First-principles data

Experimentally, unstrained BN (P-6m2) has an optical gap of 6.04 eV (deep-UV cryogenic micro-photoluminescence of the exciton).
Q: What does GW (G₀W₀@PBE) give for hexagonal BN in P-6m2 (+3% equibiaxial strain in (0001), other strain components zero)?
A: The calculated band gap is 5.69 eV.